Calculated properties

formula, symmetry, system, theory, remark, result, measured
Ta5NbMo6, "Immm, No. 71", "-4.5% equibiaxial strain in (100), other strain components zero", r2SCAN meta-GGA, -, density of states N(E) averaged over approximately EF ± 0.4 eV 0.581 states/eV per atom; energy relative to the unstrained structure 129.0 meV per atom; average in-plane stress (tensile positive) -30.54 GPa, -
Ge7Si4C3, R3m, +1.6% biaxial strain in the (0001) plane, GFN1-xTB (tight binding), -, density of states N(E) averaged over approximately EF ± 0.4 eV 0.125 states/eV per atom, -
SrCaMgIn7, "P-4m2, No. 115", -, DFT-LDA, -, density of states N(E) averaged over approximately EF ± 0.4 eV 0.334 states/eV per atom, -
Ta4CrW3N4, "I4mm, No. 107", under biaxial strain of +3% in the (001) plane, HISS, -, density of states N(E) averaged over approximately EF ± 0.4 eV 0.241 states/eV per atom; energy relative to the unstrained structure 47.25 meV per atom; average in-plane stress (tensile positive) 20.41 GPa, -
Al3B3N4P2, P3m1, -, r2SCAN+rVV10, -, density of states N(E) averaged over approximately EF ± 0.4 eV 0.090 states/eV per atom, -
HfZr6In, "Amm2, No. 38", -, r2SCAN+SOC, -, density of states N(E) averaged over approximately EF ± 0.4 eV 1.156 states/eV per atom, -
La3GeS2, "C2/m, No. 12", "chemically ordered, Immm", r2SCAN meta-GGA, -, density of states N(E) averaged over approximately EF ± 0.4 eV 0.339 states/eV per atom, -
CaUSi4, "C2/c, No. 15", -, DFT (PBEsol), -, density of states N(E) averaged over approximately EF ± 0.4 eV 1.181 states/eV per atom; spin polarisation near the Fermi level 40.69 %; largest on-site spin moment 1.832 Bohr magnetons; ΔE vs. Pmma order 19.08 meV per atom, -
Pd2AgCu3, I4/mmm, I4/mmm order with 56% unlike pairs, r2SCAN+SOC, -, density of states N(E) averaged over approximately EF ± 0.4 eV 0.270 states/eV per atom, -
In2Al6N5As3, "P3m1, No. 156", -, DFT (PBEsol), -, density of states N(E) averaged over approximately EF ± 0.4 eV 0.171 states/eV per atom, -
NiGaSe2, "Fdd2, No. 43", -, BLYP, -, density of states N(E) averaged over approximately EF ± 0.4 eV 0.732 states/eV per atom, -
TaNb2MoC4, "P1, No. 1", "chemically ordered, P1", r2SCAN meta-GGA, "doubtful: the cells may differ in a second way, such as a distortion that only some of them made, so their differences needn't come from the stated change", density of states N(E) averaged over approximately EF ± 0.4 eV 0.283 states/eV per atom; ΔE vs. C2/m order -7.867 meV per atom, -
BaPd4O8, "R-3m, No. 166", -, r2SCAN-L, "doubtful: a missing or small moment may come from starting with too little spin, or none", density of states N(E) averaged over approximately EF ± 0.4 eV 0.830 states/eV per atom, -
TiWS2Se2, "P-3m1, No. 164", under biaxial strain of -0.5% in the (0001) plane, HSE06+D3(BJ), -, density of states N(E) averaged over approximately EF ± 0.4 eV 0.139 states/eV per atom; energy relative to the unstrained structure 0.759 meV per atom; average in-plane stress (tensile positive) -1.324 GPa, -
orthorhombic bismuth ferrite, -, under an applied pressure of 6 GPa, MS-PBEl, "not the ground state; doubtful: the run may have ended in a false, metastable or unconverged electronic or spin state", density of states N(E) averaged over approximately EF ± 0.4 eV 0.319 states/eV per atom; spin polarisation near the Fermi level 1.69 %; largest on-site spin moment 2.823 Bohr magnetons, "BiFeO3 (rhombohedrally distorted perovskite, R3c) at ambient pressure: ordered moment = 4.11 μB (single crystal, for Fe)"
TaGe2 (tantalum digermanide), "Fddd, No. 70", -, vdW-DF-cx, -, density of states N(E) averaged over approximately EF ± 0.4 eV 0.432 states/eV per atom, -
Y3ScGa2Se6, "Cm, No. 8", -, r2SCAN+SOC, -, density of states N(E) averaged over approximately EF ± 0.4 eV 0.466 states/eV per atom, -
MgGeAl2In2Se8, Cm, -, DFT (PBEsol), -, density of states N(E) averaged over approximately EF ± 0.4 eV 0.126 states/eV per atom, -
Mo3Co4Ni5, "P4/mmm, No. 123", -, LAK, -, density of states N(E) averaged over approximately EF ± 0.4 eV 1.256 states/eV per atom, -
Pt4S3SeTe4, "P3m1, No. 156", -, r2SCAN+rVV10, doubtful, density of states N(E) averaged over approximately EF ± 0.4 eV 0.499 states/eV per atom, -
brunogeierite (GeFe2O4), -, under biaxial strain of -2% in the (111) plane, DFT (PBEsol), -, density of states N(E) averaged over approximately EF ± 0.4 eV 0.447 states/eV per atom; spin polarisation near the Fermi level -98.93 %; largest on-site spin moment 3.604 Bohr magnetons; energy relative to the unstrained structure 5.725 meV per atom; average in-plane stress (tensile positive) -4.414 GPa, "unstrained GeFe2O4 (Fd-3m): ordered moment = 4.05 μB (for Fe, 1.8 K, neutron powder diffraction)"
Hf7SiC2N2, "Pmm2, No. 25", -, r2SCAN meta-GGA, -, density of states N(E) averaged over approximately EF ± 0.4 eV 0.442 states/eV per atom, -
Fe5Ge2, "Ibam, No. 72", under biaxial strain of -1% in the (001) plane, r2SCAN meta-GGA, doubtful: it relaxed to a cell whose proportions differ from the given one's by over 8%, density of states N(E) averaged over approximately EF ± 0.4 eV 0.591 states/eV per atom; spin polarisation near the Fermi level -39.99 %; largest on-site spin moment 2.809 Bohr magnetons; energy relative to the unstrained structure 2.338 meV per atom; average in-plane stress (tensile positive) -2.628 GPa, -
TaSiC2, "P3m1, No. 156", under biaxial strain of +1.6% in the (0001) plane, DFT (PBEsol), -, density of states N(E) averaged over approximately EF ± 0.4 eV 0.322 states/eV per atom; energy relative to the unstrained structure 7.560 meV per atom; average in-plane stress (tensile positive) 6.157 GPa, -